Computed values

HISS gives Cu2HgSiS4 in Pmn21 a calculated largest eigenvalue gap in the neighborhood of the Fermi level of 2.284 eV and a calculated gap between the highest occupied and lowest unoccupied levels of 2.284 eV.

r²SCAN predicts that indium replacing gallium in LaCo3Ga2 in P6/mmm (1 in 12) has a substitution energy E_sub of 0.85 eV.

GGA-PBEsol predicts that a neutral La-on-Nb antisite in La2NbO5 in I4/m (32-atom cell, from the pure elements) has an E_f of 0.44 eV.

DD-r2SCANH gives AgAlSiSe4 in I-4 a calculated band gap of 3.17 eV.

HSE gives Mg substituting for Pb in rock-salt PbSe in Fm-3m (1 in 16) a calculated largest eigenvalue gap in the neighborhood of the Fermi level of 0.761 eV and a calculated gap between the highest occupied and lowest unoccupied levels of 0.761 eV. When undoped PbSe (Fm-3m) is measured, the band gap is 0.27 eV (powder, diffuse reflectance).

HISS predicts that scandium replacing strontium in SrWO4 in C2/c (1 in 4) (remark: doubtful: differences from other cells or methods may come from unequal k-meshes, smearings or other settings) has a maximum local spin moment of 0.461 Bohr magnetons.

PET-OMAD-S (machine-learned potential) gives ordered Sn0.6Si0.3Ge0.1 in R3m a G_H of 23.14 GPa, a Young's modulus (Voigt–Reuss–Hill average) of 60.35 GPa, a C11 of 86.41 GPa, a C12 of 35.00 GPa, a C13 of 31.02 GPa and a C33 of 95.75 GPa.

HSE gives the TiSiC2 (100) surface in P-4m2 (14.3 Å film) a calculated band gap of 1.23 eV.

PET-OMat-S (machine-learned potential) predicts that Mn2Co4Ga2C in I4/mmm has a formation energy of -0.18 eV atom⁻¹.

HSE03 gives Nb3W5 in Im-3m a density of electronic states g(E) within roughly 0.4 eV on either side of the Fermi level of 0.467 states/eV per atom.

HSEsol+SOC predicts that the TiIn2 (010) surface in Cmmm (13.1 Å film) has a density of electronic states g(E) within roughly 0.2 eV on either side of the Fermi level of 0.351 states/eV per atom.

r²SCAN predicts that Sr2IrPdO6 in P-1 has a density of electronic states g(E) within roughly 0.4 eV on either side of the Fermi level of 0.178 states/eV per atom, a spin polarization near the Fermi level of -18.61 % and a maximum local spin moment of 1.215 Bohr magnetons.